pyrochlore Gd2Hf2O7: theory against experiment

Highest zone-center phonon (calculated without LO-TO splitting). Calculations give 790 cm⁻¹ with r²SCAN. Experiment gives 767 cm⁻¹ (powder, Raman).

Lattice constant a. Calculations give 10.6 Å with PBE+U and 10.48 Å with PBEsol. Measurements give 10.49 Å (pyrochlore, X-ray diffraction) and 10.5 Å (ordered cubic pyrochlore, powder XRD).

Melting point. Calculations give 2460 K with PET-OMat corrected by r²SCAN, by thermodynamic integration. In the lab it is 2440 °C, or 2713 K (pyrochlore, congruent).

Lattice thermal conductivity at 300 K. Calculations give 9.6 W/(m K) with Slack's formula on r²SCAN's elastic constants. Measurements give 1.8 W/(m K) (thermal conductivity, polycrystal, 295 K).